monoclinic NbTaAsP (No. 7) by PET-OMat-S (machine-learned potential) => formation energy per atom -0.8 eV per atom
orthorhombic W₁₂NbTa (No. 65) by PET-OMAD-S (machine-learned potential) => cell volume per atom 16 Å3/atom
cubic Ti₃ZrSr₄O₁₂ (No. 229) by SevenNet-0+D3(BJ) (machine-learned potential) => modulus of rigidity (Hill average) 98.87 GPa, Young's modulus E in the Hill approximation 249.0 GPa, largest normal-mode wavenumber at the simulation cell's Brillouin-zone center 852.3 cm⁻¹, polycrystalline Poisson's ratio ν (Hill average) 0.259, polycrystalline longitudinal sound velocity 7.721 km s⁻¹, isotropic aggregate VS 4.402 km s⁻¹
ThSe3 (P21/m) by r2SCAN+D3(BJ) => average distance between each Se atom and its closest neighbour 2.572 Å
cubic Li₁₅Si₄ (No. 220), neutral V(Li) center (13-fold site), 38-atom cell, Li-rich by PBE+D4 (remark: doubtful: it includes the strain energy of another functional's geometry) => E_form 1.4 eV
monoclinic AlIn₂Sc₂N₅(100) surface (No. 12), 18.3 Å film by MACE-MPA-0 (machine-learned potential) => surface energy 1.7 J/m^2
tetragonal Zr₂Si (No. 140) by MACE-MPA-0 (machine-learned potential) => formation energy per atom -0.8 eV per atom; vs experiment: formation enthalpy -210 kJ/mol (298 K)
In2ScGaZn2O8 (Pm) by DFT (LDA) (remark: doubtful) => mh* (harmonic average over directions) 2.001 m_0
monoclinic In₄PSb₂As (No. 6) by DFT-PBEsol => largest normal-mode wavenumber at the simulation cell's Brillouin-zone center 295.4 cm⁻¹, mixing energy relative to In₄PSb₃ and In₄PAs₃ in the Pmm2 structure 3.853 meV atom⁻¹
MgZnO2 (P3m1), neutral Zn vacancy, 36-atom cell by DFT-PBEsol => mean radial displacement of the defect's first coordination shell (positive outward) 0.238 Å, maximum atomic displacement in the host lattice 0.321 Å
monoclinic Si₅C₃Ge₂ (No. 8), neutral Geᵢ center, 30-atom cell by DFT-PBE => maximum atomic displacement in the host lattice 1.198 Å
hexagonal Pt₃Th (No. 194) by DFT-PBEsol => cell volume per atom 18 Å3/atom
SnS₂, Br(S) center in a sheet, 1 in 24 by DFT (r2SCAN) (remark: doubtful: the cell isn't fully relaxed) => work function φ 5.2 eV
monoclinic AlCuAg (No. 12) by DFT-PBEsol => density of states N(E) averaged over approximately EF ± 0.2 eV 0.272 states/eV per atom
hexagonal Mg₇Li (No. 187), Zr(Li) center, 25% Zr by DFT (r2SCAN) => density of states N(E) averaged over approximately EF ± 0.4 eV 0.413 states/eV per atom
Rb₂S, (111) surface slab, about 9 Å thick, with Na for the outermost Rb by DFT (r2SCAN) => CBM depth below vacuum 2.2 eV
MnNi3Al2 (P4/mmm), Ga substituting for Ni (next to 8 Al), 1 in 12 by DFT-PBEsol => density of states N(E) averaged over approximately EF ± 0.4 eV 0.533 states/eV per atom, spin polarisation in the vicinity of the Fermi level -15.57 %, total spin moment per cell 16.48 μ_B, largest atomic spin magnetic moment 3.318 μ_B
Ti2AuCu (P4mm) by DFT-PBEsol => unit cell dimension a 3.192 Å, lattice parameter c 5.933 Å, ρ_calc 9.783 g/cm3, mean nearest-neighbour distance 2.660 Å, smallest interatomic separation 2.618 Å
monoclinic MgGeO₃(100) surface (No. 12), 12.4 Å film by DFT-PBEsol => CBM depth below vacuum 4.9 eV
CdPbSSe (R3m) by HSE06@PBE => calculated smallest valence-to-conduction band gap at the same k-point 1.415 eV
rhombohedral Bi₂S₃ (No. 166) by r2SCAN+D3(BJ) => unit cell dimension a 4.014 Å, lattice parameter c 28.04 Å
rock-salt MgSe(001) surface (No. 225), 10.9 Å film by HSE06@PBE => calculated electronic band gap 2.9 eV; vs experiment: bulk MgSe (zincblende, F-43m): band gap 4.0 eV
monoclinic SnPb₂GeCl₈ (No. 10) by PBEsol0 (remark: doubtful: it includes the strain energy of another functional's geometry) => mixing energy relative to PbSnCl₄ and PbGeCl₄ in the R3̄m structure 2.612 meV atom⁻¹
SiGeO4 (P21), (100) surface, 13.2 Å film by DFT-PBE => mean nearest-neighbour distance 1.643 Å, separation of the film's two opposite outermost atomic planes 12.44 Å, smallest interatomic separation 1.559 Å
gamma′-Co₃Nb by DFT-PBEsol => density of states N(E) averaged over approximately EF ± 0.4 eV 1.052 states/eV per atom
orthorhombic Si₃GeSn₂(100) surface (No. 44), 8.2 Å film, hydrogen-capped by DFT (LDA) => CBM depth below vacuum 3.8 eV
zinc-blende BP by PET-OMAD-S+D3(BJ) (machine-learned potential) => cell volume per atom 11 Å3/atom; vs experiment: volume 11.68 Å³/atom (diffraction)
trigonal Ni₉Fe₂Mn(0001) surface (No. 164), 6.1 Å film by DFT-PBEsol => density of states N(E) averaged over approximately EF ± 0.2 eV 1.093 states/eV per atom, spin polarisation in the vicinity of the Fermi level -46.15 %, largest atomic spin magnetic moment 3.014 μ_B
tetragonal InTlSe₂(101) surface, 7.8 Å film by HSE06@PBE => CBM depth below vacuum 3.4 eV
hexagonal PbHgTi₄C₂(112̄0) surface (No. 187), 7.8 Å film by DFT-PBE (remark: doubtful: it includes the strain energy of another functional's geometry) => surface energy 2.1 J/m^2
ZnMg₂O₃, (001) surface slab, about 9 Å thick ({110} on the underlying cubic axes), with Ca for the outermost Mg by DFT (LDA) => IP 3.1 eV
WMoS2Te2 (Cm), sheet, 1 layer by r2SCAN+D3(BJ) (remark: doubtful) => CBM depth below vacuum 3.3 eV